## NiNbGe2 (P4/nmm), spins alternating (100) planes
PBEsol results
remark: doubtful: the average over energy may be far from the value at the Fermi level itself, and can even change the other way
density of states within about 0.4 eV of the Fermi level: 0.612 states/eV per atom

## indium gallium nitride InGa6N7 (R3m, rhombohedral), uniaxial strain ∥ [1-100]: -0.5%
PET-OMAD-S+D3(BJ) (machine-learned potential) results
volume: 12 Å³/atom

## lead cadmium tin sulfide PbCdSnS3 (P3m1, trigonal)
r2SCAN+SOC results
remark: doubtful: it includes the strain energy of another functional's geometry
formation energy: -0.6 eV/atom

## Sc-Pd-Cu-Ni compound ScPdCu3Ni (R3m, rhombohedral), +1.5% biaxial strain in (0001), no Poisson relaxation
MS0 results
density of states within about 0.2 eV of the Fermi level: 0.430 states/eV per atom

## wolframite-type ScTaO4 (P2/c), -2.4% uniaxial strain along [010]
HSE06 results
lattice constant a: 4.861 Å
lattice constant b: 5.562 Å
lattice constant c: 5.129 Å
density: 6.946 g/cm³
mean distance to the nearest neighbour: 1.952 Å
shortest distance from Ta to its first shell of neighbours: 1.889 Å

## MoN (Pm-3m)
SevenNet-0 (machine-learned potential) results
shear modulus (Hill average): 84.87 GPa
Young's modulus (Hill average): 229.7 GPa
energy relative to the P63/mmc structure: 94.68 meV/atom
Poisson's ratio (Hill average): 0.353
longitudinal speed of sound in a polycrystal: 6.934 km/s
transverse speed of sound in a polycrystal: 3.302 km/s
experiment: MoN (P63mc): shear modulus = 190 GPa (ultrasonic sound velocities)

## La-Fe compound La2Fe17 (R-3m, rhombohedral), +2% biaxial strain in (0001), no Poisson relaxation
PBEsol results
remark: doubtful: the average over energy may be far from the value at the Fermi level itself, and can even change the other way
density of states within about 0.4 eV of the Fermi level: 1.331 states/eV per atom

## Ge1 Se1 Zn1 (P3m1, trigonal)
rev-vdW-DF2 results
reflectance at 589 nm: 71.73 %
refractive index at 589 nm: 2.913
extinction coefficient at 589 nm: 5.090
refractive index at 193 nm: 1.144
extinction coefficient at 193 nm: 1.665

## C2H14F4O5TeZr (P-1, triclinic)
rVV10 results
shear modulus (Hill average): 8.39 GPa
Young's modulus (Hill average): 22.27 GPa
Poisson's ratio (Hill average): 0.328

## LaPtAlGe (Cmcm), -2% uniaxial strain along [010]
AM05 results
density of states within about 0.2 eV of the Fermi level: 0.618 states/eV per atom

## Mn-Fe-Pt compound Mn2Fe2Pt3 (Imm2, orthorhombic)
PBEsol results
remark: doubtful
density: 14.85 g/cm³
mean distance to the nearest neighbour: 2.482 Å
lattice constant a: 2.647 Å
lattice constant b: 3.588 Å
lattice constant c: 19.00 Å
mean distance from the Pt site to its 14 nearest neighbours: 2.846 Å

## As1 Be1 P1 Sn1 (Cc, monoclinic)
PBEsol results
remark: without LO-TO splitting
highest zone-center phonon: 584 cm-1